Calculations on cubic Fe$_{15}$Mn in Pm$\bar{3}$m, cubic with r2SCAN yield a total magnetic moment per atom of 2.7 μB per atom.
In the lab, GeO2 (amorphous) shows a shear modulus of 18.7 GPa (glass, listed for glass transition range). In the lab, GeO2 (amorphous, vitreous) shows a Young's modulus of 43.3 GPa (298 K). Calculations on pyrite-type GeO$_{2}$ with AM05 yield a Voigt–Reuss–Hill shear modulus of 154.0 GPa, an E$_{VRH}$ of 384.8 GPa, an elastic constant C$_{11}$ of 458.1 GPa, an elastic constant C$_{12}$ of 154.2 GPa and an elastic constant C$_{44}$ of 155.4 GPa.
With PBEsol, we obtain for tetragonal CrPt$_{7}$ in I4/mmm, tetragonal (uniaxial strain ∥ [001]: +3%) a N(E) within ~0.2 eV of E$_{F}$ of 1.388 states/eV per atom, a spin polarisation in the vicinity of the Fermi level of 32.40 %, a highest spin magnetic moment among all atomic sites of 2.449 μB and a uniaxial tensile stress (negative in compression) of 6.618 GPa.
With N12, we obtain for orthorhombic AsBaCo$_{2}$Ga in Cmme, orthorhombic (ferromagnetic order) a total magnetic moment per atom of 0.0 μB per atom.
With r2SCAN, we obtain for H4MnBi3NS6 in R3 an E$_{form}$ of -0.4 eV per atom.
Calculations on rhombohedral N$_{7}$Ru$_{5}$VZr in R3m, rhombohedral (using the VTi$_{5}$ZrN$_{7}$ cell parameters) with PBEsol+DMFT yield a largest lasting magnetic moment of any d shell in the paramagnetic regime of 0.318 μB, a max. d-shell μ$_{inst}$ of 1.505 μB and a quasiparticle mass enhancement 1/Z of 1.317.
With r2SCAN, we obtain for orthorhombic Ge$_{4}$Sc$_{2}$Y in Immm, orthorhombic an E$_{form}$ of -0.8 eV per atom.
Calculations on tetragonal ClErO$_{4}$Sb$_{2}$ in P4/mmm, tetragonal with MACE-MPA-0 (machine-learned potential) yield a K$_{0}$ of 89 GPa.
As measured, Gd (P63/mmc) has a volume of 33.10 Å³/atom (diffraction). Calculations on hcp Gd with PBEsol yield a V/N of 31 Å^3/atom.
With HSE06+D3(BJ), we obtain for C2H8ClNOGe in P-1 a calculated bandgap of 5.3 eV.
With r2SCAN, we obtain for cubic GeO$_{3}$Si in Pm$\bar{3}$m, cubic an E$_{form}$ of -1.8 eV per atom.
When unstrained CaSiO3 (P-1) is measured, the volume is 12.18 Å³/atom (diffraction). Calculations on cubic CaSiO3 perovskite in Pm-3m (-3% uniaxial strain along [001]) with rigid-ion Morse (force field) yield a V/N of 10 Å^3/atom.
Calculations on tetragonal AlInIr$_{4}$Mn$_{2}$ in P4/mmm, tetragonal with PET-OMat-S (machine-learned potential) yield a lowest ω$_{opt}$(Γ) (< 0 if imaginary) of 86.13 cm^-1.
With PBEsol, we obtain for tetragonal Ag$_{5}$NbZn$_{4}$ in P4/mmm, tetragonal a N(E) within ~0.2 eV of E$_{F}$ of 0.403 states/eV per atom.
With PET-OMAD-S (machine-learned potential), we obtain for monoclinic AgSe$_{2}$Y in C2/m, monoclinic (remark: without LO-TO splitting) a highest phonon wavenumber at q = 0 (without LO–TO splitting) of 199 cm^-1.
In experiments on N5Ta3 (Cmcm), the volume is 12.82 Å³/atom (diffraction). Calculations on orthorhombic N$_{5}$Ta$_{3}$ in Cmcm, orthorhombic with CHGNet 0.3.0 (machine-learned potential) yield a V/N of 13 Å^3/atom.
With Stillinger-Weber (force field), we obtain for rhombohedral Hg$_{7}$Se$_{5}$Te$_{2}$ in R3m, rhombohedral (-0.75% (0001) biaxial strain) a V/N of 29 Å^3/atom.
With GFN1-xTB (tight binding), we obtain for hexagonal Nb$_{2}$S$_{8}$TaZr in P$\bar{6}$m2, hexagonal (remark: doubtful: it relaxed to a cell whose proportions differ from the given one's by over 8%) a V/N of 18 Å^3/atom.
Calculations on orthorhombic Cd$_{2}$LaRh in Cmcm, orthorhombic with HSE06 (remark: doubtful: it includes the strain energy of another functional's geometry) yield an E$_{form}$ of -0.6 eV per atom.
With r2SCAN, we obtain for alpha-AuTi (+1.5% (110) biaxial strain) a N(E) within ~0.2 eV of E$_{F}$ of 0.505 states/eV per atom, a mean magnitude of the group velocity on the Fermi surface of 4.194 10⁵ m/s, a total energy per atom referenced to zero strain of 6.518 meV atom⁻¹ and a mean in-plane normal stress in the tension-positive convention of 4.268 GPa.
Calculations on orthorhombic MnSn$_{4}$ in Fmmm, orthorhombic with PBEsol yield a total magnetic moment per atom of 0.0 μB per atom.
Calculations on trigonal AlAs$_{2}$In$_{5}$N$_{4}$ in P3m1, trigonal (using the In$_{5}$AlN$_{4}$P$_{2}$ cell parameters) with HSE06 yield a calculated bandgap of 0.0 eV.
Calculations on AgCN in R3m (+1% biaxial strain in the (11-20) plane) with GW (G0W0@PBEsol) yield a calculated lowest direct band-gap energy E$_{dir}$ of 6.082 eV.
Calculations on orthorhombic B$_{4}$InMn$_{2}$W in Pmmm, orthorhombic with BEEF-vdW yield a N(E) within ~0.2 eV of E$_{F}$ of 0.445 states/eV per atom, a spin polarisation in the vicinity of the Fermi level of -25.91 % and a highest spin magnetic moment among all atomic sites of 1.619 μB.
With r2SCAN, we obtain for tetragonal CrPd$_{6}$Y in P4/mmm, tetragonal (remark: not the ground state) a total magnetic moment per atom of 0.4 μB per atom.
With PET-OMat-S (machine-learned potential), we obtain for tetragonal Nb$_{7}$Ti in I4/mmm, tetragonal a V/N of 18 Å^3/atom.
With PBEsol, we obtain for tetragonal Ag$_{3}$Co$_{3}$Sn$_{2}$ in P$\bar{4}$m2, tetragonal a mass per unit volume of 10.26 g/cm^3, a mean NN distance of 2.650 angstrom, a unit cell dimension a of 4.155 angstrom, a c-axis lattice parameter of 6.914 angstrom and a mean bond length between the Ag site and its 12 nearest neighbours of 2.798 angstrom.
Calculations on FeMn2Ni in P2/m with PBEsol (remark: doubtful) yield a N(E) within ~0.2 eV of E$_{F}$ of 1.058 states/eV per atom, a mean magnitude of the group velocity on the Fermi surface of 2.629 10⁵ m/s, a spin polarisation in the vicinity of the Fermi level of 21.46 % and a highest spin magnetic moment among all atomic sites of 1.770 μB.
With HSE06, we obtain for trigonal CdPb$_{2}$Se$_{4}$Zn in P3m1, trigonal a calculated lowest direct band-gap energy E$_{dir}$ of 1.941 eV.
Calculations on CuC2N3 in Pnma (at 8 GPa) with r2SCAN yield a V/N of 11 Å^3/atom.
With r2SCAN, we obtain for trigonal HgMg$_{3}$S$_{3}$Te in P3m1, trigonal a hole effective mass (harmonic mean over directions) of 0.467 m_0.
Calculations on tetragonal Ag$_{8}$Ga in I4/mmm, tetragonal with PBEsol yield a lowest ω$_{opt}$(Γ) (< 0 if imaginary) of 82.67 cm^-1.